Computed values

Crystal  Space group  Method  Result  experimental value
Zn2GeSiN4  I-4  GAM  elastic constant C33 247.9 GPa; elastic constant C44 157.6 GPa; Poisson's ratio (Hill average) 0.228; longitudinal speed of sound in a polycrystal 7.716 km/s; transverse speed of sound in a polycrystal 4.580 km/s; elastic Debye temperature 673.4 K  -
tetragonal BaIr2As2  #139  PBEsol  elastic constant C33 108.3 GPa; elastic constant C44 28.59 GPa; Poisson's ratio (Hill average) 0.295; longitudinal speed of sound in a polycrystal 3.826 km/s; transverse speed of sound in a polycrystal 2.062 km/s; elastic Debye temperature 249.1 K  Debye temperature = 202 K (polycrystal, calorimetric, T³ term of the heat capacity)
tetragonal LuOs2Al2B  #123  r2SCAN  elastic constant C33 289.6 GPa; elastic constant C44 61.79 GPa; Poisson's ratio (Hill average) 0.261; longitudinal speed of sound in a polycrystal 5.290 km/s; transverse speed of sound in a polycrystal 3.008 km/s; elastic Debye temperature 398.2 K  -
tetragonal Ag2Pd3Zn  #123  PBEsol  elastic constant C33 178.0 GPa; elastic constant C44 89.04 GPa; Drude plasma energy (mean over directions) 6.366 eV; Drude plasma energy (in the basal plane) 6.495 eV; Drude plasma energy (along c) 6.099 eV; resistivity times mean free path, ρλ (mean over directions) 10.97 10⁻¹⁶ Ω m²  -
rhombohedral Mg2RuIn3  #166  HISS  elastic constant C33 186.2 GPa; elastic constant C44 56.94 GPa; highest zone-centre vibration of the computed cell 270.5 cm⁻¹; Poisson's ratio (Hill average) 0.303; longitudinal speed of sound in a polycrystal 4.485 km/s; transverse speed of sound in a polycrystal 2.383 km/s  -
trigonal BaHfV2O8  #164  BEEF-vdW  elastic constant C33 86.11 GPa; elastic constant C44 29.33 GPa; Poisson's ratio (Hill average) 0.298; longitudinal speed of sound in a polycrystal 4.872 km/s; transverse speed of sound in a polycrystal 2.613 km/s; elastic Debye temperature 336.4 K  -
trigonal Cs2SnH6  #164  PBEsol  elastic constant C33 21.38 GPa; elastic constant C44 11.15 GPa; Poisson's ratio (Hill average) 0.232; longitudinal speed of sound in a polycrystal 2.747 km/s; transverse speed of sound in a polycrystal 1.622 km/s; elastic Debye temperature 207.6 K  -
rhombohedral VTa2N3  #155  PBEsol  elastic constant C33 874.4 GPa; elastic constant C44 251.9 GPa; Poisson's ratio (Hill average) 0.218; longitudinal speed of sound in a polycrystal 7.379 km/s; transverse speed of sound in a polycrystal 4.433 km/s; elastic Debye temperature 678.8 K  -
trigonal NbTaSnSe6  #156  rVV10  elastic constant C33 47.38 GPa; elastic constant C44 11.93 GPa; Poisson's ratio (Hill average) 0.258  -
trigonal RbAgZrF6  #149  PBEsol  elastic constant C33 18.71 GPa; elastic constant C44 9.24 GPa; Poisson's ratio (Hill average) 0.356; longitudinal speed of sound in a polycrystal 2.840 km/s; transverse speed of sound in a polycrystal 1.343 km/s; elastic Debye temperature 165.6 K  -
Zr3Bi2  R-3m  PBEsol  elastic constant C33 126.5 GPa; elastic constant C44 33.62 GPa; Poisson's ratio (Hill average) 0.409; longitudinal speed of sound in a polycrystal 3.308 km/s; transverse speed of sound in a polycrystal 1.299 km/s; elastic Debye temperature 150.1 K  -
tetragonal Zr2Ti2PbSb  #107  HSE06  elastic constant C33 201.1 GPa; elastic constant C44 62.46 GPa; Poisson's ratio (Hill average) 0.293; longitudinal speed of sound in a polycrystal 4.947 km/s; transverse speed of sound in a polycrystal 2.676 km/s; elastic Debye temperature 323.1 K  -